(10-10)-oriented N3NbTa2 surface (space group No. 189), 9.0-Å-thick slab by optB88-vdW -> work function Φ 4.66 eV
CuS2Sn (space group No. 99) by rev-vdW-DF2 -> density of states within about 0.2 eV of the Fermi energy 0.359 states/eV per atom, mean Fermi velocity ⟨v_F⟩ 5.908 10⁵ m/s
SnZnSe2 (space group R3m) by PBE+D3(BJ) -> atomic volume 26.8 Å³/atom
(11-20)-oriented Ga2H2Sr surface (space group No. 164), 6.7-Å-thick slab by DFT-PBE -> surface energy σ 0.91 J/m²
MgZnSe2 (space group P3m1), (11-20) surface, 8.2 Å film by HSE06@PBE -> electron affinity 3.32 eV
InBP2 (space group R3m), (11-20) surface, 5.4 Å film by PBE+D3(BJ) (remark: doubtful: it includes the strain energy of another functional's geometry) -> surface energy σ 0.37 J/m²
ScCl3 (scandium chloride) (space group No. 148), Zr substituting for Sc (Zr_Sc), 25% Zr doping by PBE+D3(BJ) (remark: doubtful) -> calculated maximum gap around the Fermi energy 3.416 eV, calculated HOMO-LUMO gap 0.000 eV
(100)-oriented beta-Sn-type indium antimonide surface, 11.9-Å-thick slab by DFT-PBE (remark: doubtful) -> density of states at the Fermi level 0.442 states/eV per atom
Li2O (lithium oxide) (space group No. 166), Cd substituting for Li (Cd_Li), +1.6% (111) epitaxial strain, dopant fraction 1/16 by SevenNet-l3i5 (machine-learned potential) -> substitutional energy 3.50 eV
ordered In0.75Ga0.25Se0.75S0.25 (space group No. 156), P substituting for Se (P_Se) (site 2 of 3), 1 of 12 replaced by r2SCAN+D3(BJ) (remark: doubtful: the moment doesn't fit the electron count, so bands are partly filled on this k-mesh) -> total spin magnetic moment of the cell 0.547 μ_B, largest on-site spin moment 0.083 μ_B
HgMgS3Zn (space group No. 156) by HSE06@PBE -> calculated band gap E_g 1.91 eV
ordered InP0.5Sb0.5 (space group No. 160) by DFT-PBE -> unit-cell edge length a 4.450 angstrom, cell parameter along the c axis 21.91 angstrom
InGaN2 (space group R3m), neutral N vacancy (next to 3 Ga and 1 In), 28-atom cell, from the pure elements by PBEsol+D3(BJ) (remark: doubtful: it includes the strain energy of another functional's geometry) -> formation energy E_f 2.61 eV
PbCdSSe (space group R3m), (11-20) surface, 4.2 Å film by DFT-PBEsol -> calculated band gap E_g 1.66 eV
Al2CoCu (space group No. 123), neutral antisite Cu on the Co sublattice (Cu_Co), pure-element reservoirs, 32-atom supercell by PET-OMat-S (machine-learned potential) -> formation energy E_f 0.87 eV
PbSSnTe (space group No. 160), Cl substituting for Te (Cl_Te), 25% Cl doping by DFT-PBE -> unit-cell edge length a 4.378 angstrom, cell parameter along the c axis 21.56 angstrom, mean distance between the dopant and its 6 nearest neighbours 3.224 angstrom, relative change in volume per atom -0.810 %
KHS (potassium hydrosulfide) (space group No. 11), (010) surface plane, 9.7-Å-thick slab by DFT-PBE -> valence band maximum below the vacuum level 4.88 eV
(110)-oriented antifluorite magnesium plumbide surface, 14.7-Å-thick slab by DFT-r2SCAN (remark: doubtful: it includes the strain energy of another functional's geometry) -> surface energy σ 0.60 J/m²
MnSe (manganese selenide) (space group No. 194), (10-10) surface plane, 6.5-Å-thick slab by MACE-MPA-0 (machine-learned potential) (remark: not the ground state) -> surface energy σ 0.37 J/m²
Y2TaNbO8 (space group C2), neutral Nb-on-Y antisite (site 2 of 2), 24-atom cell by DFT-r2SCAN -> calculated maximum gap around the Fermi energy 2.810 eV, calculated HOMO-LUMO gap 0.330 eV
(100)-oriented CdMg2O3 surface (space group No. 12), 19.8-Å-thick slab by PET-MAD-S 1.6+D3(BJ) (machine-learned potential) -> surface energy σ 0.95 J/m²
(10-10)-oriented NiRu surface (space group No. 166), 4.5-Å-thick slab by DFT-PBE -> work function Φ 4.72 eV
ordered In0.25Ga0.75As0.5Sb0.5 (space group No. 42) by DFT-r2SCAN -> longitudinal wave velocity of the polycrystalline aggregate 4.341 km/s, aggregate shear-wave velocity V_S 2.511 km/s, Debye temperature from elastic constants 276.1 K
CdLi2O4Si (space group No. 25) by DFT-PBEsol -> atomic volume 9.3 Å³/atom; vs measured: CdLi2O4Si (Pnma): volume 11.11 Å³/atom (diffraction)